When ordered Cs0.5Rb0.5YO2 (No. 187) is calculated with r²SCAN, the lowest zone-centre optic mode frequency (negative when imaginary) is 48.00 1/cm, the ⟨ε∞⟩ is 3.641, the n_avg (long-wavelength limit, mean over directions) is 1.908 and the birefringence n∥ − n⊥ relative to the optic axis is -0.070.
When bismuth orthoniobate (BiNbO4) (No. 141) is calculated with r²SCAN (remark: doubtful: two programs disagree under PBEsol), the E_form is -2.23 eV per atom.
We ran GFN1-xTB (tight binding) on SnGe12Si3 (P3m1) and found that its lowest zone-centre optic mode frequency (negative when imaginary) is 24.73 1/cm.
When TaNi (No. 63) is calculated with GGA-PBEsol, the lowest zone-centre optic mode frequency (negative when imaginary) is 117.0 1/cm.
When VPd2Cu (No. 123) is calculated with GGA-PBEsol, the lowest zone-centre optic mode frequency (negative when imaginary) is 108.8 1/cm, the phonon-induced electrical resistivity parallel to the basal plane at 300 K is 20.23 μΩ·cm, the e-ph resistivity at 300 K (I ∥ c) is 23.66 μΩ·cm and the electron mean free path (EMFP) at 300 K is 4.707 nm.
We ran r²SCAN on BaSiN2 (No. 64) and found that its mean atomic volume is 15.2 Å^3/atom. As measured, it has a volume of 15.09 Å³/atom (150 K, diffraction).
We ran MACE-MPA-0 (machine-learned potential) on ordered Cs0.5Li0.5H (No. 160) and found that its lowest zone-centre optic mode frequency (negative when imaginary) is -43.70 1/cm.
When NaScS2 (P-3m1) is calculated with HSE, the average electron effective mass is 0.88 m0.